Formula, Symmetry, Case, Functional, Remark, Result, lab value
TiCu, Amm2, -, PBE, -, lattice constant a 4.471 Å; lattice constant b 2.747 Å; lattice constant c 14.28 Å, -
tetragonal Al5P4As, No. 82, "neutral As monovacancy, 40-atom cell", PBE, -, mean outward shift of the defect site's first shell of neighbours -0.234 Å; largest shift of a host atom 0.251 Å, -
hexagonal MnNiGe, P63/mmc, "Au substituting for Ni, 16.7% Au", PBE, -, lattice constant a 4.143 Å; lattice constant c 5.363 Å; mean distance from the doped site to its 11 nearest neighbours 2.721 Å; change in volume per atom 5.232 %, -
cubic RuGe, No. 221, -, PET-OMAD-S (machine-learned potential), -, shear modulus (Hill average) 84.87 GPa; Young's modulus (Hill average) 225.3 GPa; elastic constant C11 378.2 GPa; elastic constant C12 136.8 GPa; elastic constant C44 66.84 GPa; Poisson's ratio (Hill average) 0.327, -
MoPb2, P6222, "(0001) surface, 7.6 Å film", r2SCAN, -, calculated band gap 0.00 eV, -
α-quartz SiO2, No. 152, "(0001) facet, 10.9 Å film", PW91, -, electron affinity 4.75 eV, SiO2 (amorphous): electron affinity 0.9 eV (298 K)
monoclinic ZrTiO4, No. 4, -, r2SCAN+rVV10, doubtful: it includes the strain energy of another functional's geometry, formation energy -3.58 eV/atom, ZrTiO4 (Pbcn): formation enthalpy -2024.1 kJ/mol (298 K)
Ge3C, P3m1, -, LAK, -, calculated band gap 0.00 eV, -
LiNO3, R-3c, "Co substituting for Li, 1 in 8", PW91, doubtful: it includes the strain energy of another functional's geometry, substitution energy 3.95 eV, -
trigonal HfZr3SSe7, No. 156, "neutral Hf on the Zr site (site 1 of 3), 36-atom cell, from the pure elements", r2SCAN+rVV10, doubtful: it includes the strain energy of another functional's geometry, formation energy 0.05 eV, -
rhombohedral YZnPO, No. 166, -, PBEsol, -, calculated band gap 1.19 eV, -
monoclinic Ge5STe4, No. 8, "(0 1 0) facet, 6.1 Å film", PBEsol, doubtful: it includes the strain energy of another functional's geometry, surface energy 0.49 J/m2, -
Ru, -, "(0001) film, about 13 Å thick, with Fe for the outermost Ru", LDA (VWN), -, calculated band gap 0.00 eV, -
triclinic Hf4TiSnS12, No. 2, "atomically thin sheet, 1 layer", HSE06, -, calculated smallest direct gap 1.422 eV, -
V2RhCoGe2, Pmn21, "(100) surface, 5.6 Å film", r2SCAN, -, surface energy 2.02 J/m2, -
AuIn, P4/mmm, "(110) surface, 7.8 Å film", WC, doubtful, density of states within about 0.2 eV of the Fermi level 0.312 states/eV per atom, -
tetragonal HfTiZr2O8, No. 111, "neutral O monovacancy (4-fold site), 24-atom cell", PBE, -, calculated widest gap near the Fermi level 2.370 eV; calculated gap between filled and empty levels 0.788 eV, -
orthorhombic HfTa2NbC4, No. 65, "neutral Ta on the Nb site, 32-atom cell", r2SCAN, -, density of states within about 0.4 eV of the Fermi level 0.286 states/eV per atom, -
alpha-SnSe, -, "atomically thin sheet, 2 layers", r2SCAN, -, electron affinity 3.45 eV, "SnSe (orthorhombic (GeS-type, Pnma)): electron affinity 4.03 eV ((100) face, photoemission plus optical absorption)"
CaAsTe3, R-3, "sheet, 2 layers", LDA, -, ionization energy 5.79 eV, -
Cd4SeTe3, Cm, "(010) surface, 6.9 Å film", PBEsol, doubtful: it includes the strain energy of another functional's geometry, surface energy 0.33 J/m2, -
orthorhombic In2AlP3, No. 44, "(0 1 0) facet, 18.2 Å film", HSE06@PBE, -, calculated band gap 1.87 eV, -
monoclinic MgCd4HgSeS5, No. 8, -, r2SCAN, -, calculated band gap 1.43 eV, -
cubic SrSi2, No. 212, "(0 0 1) facet, 6.5 Å film", revPBE, doubtful: it includes the strain energy of another functional's geometry, surface energy 0.78 J/m2, -
tetragonal HfZrO4, No. 115, "neutral Zr monovacancy, 24-atom cell, from the pure elements", PBE, -, formation energy 15.93 eV, -
HfO2, -, "(001)-oriented film, about 8 Å thick, with Ta for the outermost Hf", LDA, -, electron affinity 3.29 eV, -
hexagonal La3CuGeSe7, No. 173, -, PBEsol, -, formation energy -1.42 eV/atom, -
monoclinic AuCo2NiSn4, No. 10, -, r2SCAN, doubtful: it includes the strain energy of another functional's geometry, formation energy -0.04 eV/atom, -
HfSnS2Se2, P2/m, -, PBE+D3(BJ), -, lowest optical phonon at the zone centre (negative if imaginary) 40.54 cm⁻¹, -
orthorhombic Co4NiPt3B4, No. 38, -, PBE, doubtful: it includes the strain energy of another functional's geometry, energy of mixing from CoNiB and CoPtB in the Fmmm structure -33.72 meV/atom, -
hexagonal CsTaTe3, No. 194, "(10-10) facet, 6.9 Å film", PBEsol, -, mean distance to the nearest neighbour 2.979 Å; distance between the film's outermost nuclei 4.563 Å; shortest distance between two atoms 2.766 Å, -
trigonal Mg4AsBr3Cl2, No. 157, "neutral Mg monovacancy (next to 2 As and 3 Br), 30-atom cell", HSE06@PBE, -, calculated widest gap near the Fermi level 1.929 eV; calculated gap between filled and empty levels 1.929 eV; net spin moment of the cell 2 μB; largest spin moment on one atom 0.280 μB, -